Formula; Space group; Case; Theory; Remark; Result; expt.
ordered Si0.1Ge0.9; #119; -; r2SCAN0; -; average volume per atom 22.1 Å3/atom; -
Nb1 O6 Pb2 Ti1; #123; (001) in-plane biaxial strain of -1%; HISS; -; lowest optical phonon frequency at Γ (imaginary shown as negative) -41.23 cm-1; -
Cd2 O3 Zn1; #9; -; HSE06; doubtful: it includes the strain energy of another functional's geometry; formation enthalpy -1.17 eV/atom; -
Be1 Sb4 Si2 Zn1; #82; -; r²SCAN; -; θD from the mean sound velocity 315.4 K; -
Ga1 In1 Te1; #156; -; PET-OMAD-S (machine-learned potential); -; bulk modulus K 34 GPa; -
LaFeCo2; R-3m; -; r²SCAN; without LO-TO splitting; highest phonon wavenumber at q = 0 (without LO–TO splitting) 283 cm-1; -
Bi1 In1 S3; #12; -; rVV10; -; harmonic average of the effective mass of holes over crystal directions 0.695 m_e; -
As2 Nb5 P4 Ta1; #44; (001) in-plane biaxial strain of -1%; HSE06; -; calculated energy gap 0.00 eV; -
Al1 Hf1 Zn1; #107; lattice parameters set to MgHfZn values; PBEsol; -; "bulk resistivity × MFP, basal plane 11.16 10⁻¹⁶ Ω m²; ρ × λ parallel to the c axis 13.99 10⁻¹⁶ Ω m²"; -
Au1 Sc3 Si2 Zn3; #189; -; PET-MAD-S 1.6 (machine-learned potential); -; "c44 77.17 GPa; Poisson's ratio (Voigt–Reuss–Hill average) 0.246; speed of sound (longitudinal, polycrystalline) 5.318 km s⁻¹; polycrystalline shear wave velocity 3.088 km s⁻¹; θD from the mean sound velocity 397.5 K"; -
Cd3 Hg1 S3 Se1; #38; -; r²SCAN; -; average volume per atom 26.4 Å3/atom; -
Ag1 Ga2 Sn1 Sr1; #44; -; HSE06; -; calculated energy gap 0.00 eV; -
Al2 Bi4 Sn1 Zn1; #121; -; LDA; -; calculated energy gap 0.00 eV; -
Ca2 Cu3 Si1; #166; -; SG4; -; average volume per atom 16.7 Å3/atom; -
H4 Li1 N1 S4 W1; #82; -; optPBE-vdW; -; lowest optical phonon frequency at Γ (imaginary shown as negative) -173.3 cm-1; -
chalcopyrite cadmium silicon arsenide; #122; -; PBEsol; -; bulk modulus K 67 GPa; -
Mg1 O3 V1; #63; uniaxial strain ε = -1% along [001]; PET-OMat-S+D3(BJ) (machine-learned potential); -; average volume per atom 14.2 Å3/atom; unstrained Mg1 O3 V1 (Cmmm): volume = 13.88 Å³/atom (diffraction)
Ag6 Al1 Ga3 La2; #187; -; PBEsol; -; "crystallographic density Dx 8.143 g/cm^3; average nearest-neighbor distance ⟨dNN⟩ 2.773 angstrom; cell parameter a 5.684 angstrom; lattice constant c 8.464 angstrom; mean La-site bond distance (CN = 18) 3.456 angstrom"; -
fluorite-type MgF2; Fm-3m; -; HSE06; -; calculated lowest direct bandgap 9.467 eV; MgF2 (P42/mnm): optical gap = 11.8 eV (single crystal)
Bi3 Sb1 Sc6 Te2; #5; -; PET-OMat-S (machine-learned potential); -; bulk modulus K 58 GPa; -
Ca2 Ge3 Si1 Zn4; #38; -; PBEsol; doubtful: it relaxed to a cell whose proportions differ from the given one's by over 8%; "electronic density of states near the Fermi level (within about 0.4 eV) 0.279 states/eV per atom; highest Γ-point phonon frequency of the simulation cell 363.2 cm-1; CaZn2Si2–CaZn2Ge2 mixing energy (I4/mmm endmembers as reference) 1.691 meV per atom"; -
Mo3Co; Cmmm; -; PBEsol; -; "electronic density of states near the Fermi level (within about 0.2 eV) 0.736 states/eV per atom; mean Fermi velocity ⟨vF⟩ 4.254 10⁵ m/s; arithmetic mean of the Voigt and Reuss shear moduli 100.1 GPa; VRH Young's modulus 268.1 GPa; ħω_p (directional average) 6.130 eV; direction-averaged ρλ 8.195 10⁻¹⁶ Ω m²"; -
Cu1 Ga1 Rh1 Ti1; #216; -; PET-OMat-S (machine-learned potential); without LO-TO splitting; highest phonon wavenumber at q = 0 (without LO–TO splitting) 229 cm-1; -
C1 N1 Rb1; #59; -; TM; -; formation enthalpy -0.32 eV/atom; C1 N1 Rb1 (Fm-3m): formation enthalpy = -0.404 eV/atom (298.15 K)
As1 Au3 H3 La3 Sb2; #146; -; r²SCAN; -; formation enthalpy -0.87 eV/atom; -
Ta1 Ti1 W2; #216; -; PET-OMAD-S (machine-learned potential); -; average volume per atom 16.1 Å3/atom; -
S1 Sn1 Te1; #166; lattice parameters set to TiSTe values; r2SCAN+D3(BJ); without LO-TO splitting; highest phonon wavenumber at q = 0 (without LO–TO splitting) 351 cm-1; -
Hf1 Ni4 Si4 Ta1; #65; at 10 GPa; HSE06; -; average volume per atom 12.4 Å3/atom; -
Ga1 Pt1 Zr1; #194; -; rev-vdW-DF2; -; lowest optical phonon frequency at Γ (imaginary shown as negative) 40.08 cm-1; -
F6 Ni1 Sn1; #148; -; r²SCAN; -; average volume per atom 12.9 Å3/atom; volume = 13.18 Å³/atom (diffraction)
4H-silicon carbide; -; (11-20) in-plane biaxial strain of -1.5%; PBEsol; -; average volume per atom 10.1 Å3/atom; unstrained SiC (R3m): volume = 10.33 Å³/atom (diffraction)
Ca5Mg3Si4; P-43m; -; HSE06; -; Mg2Si–Ca2Si mixing energy (Fm-3m endmembers as reference) 5.238 meV per atom; -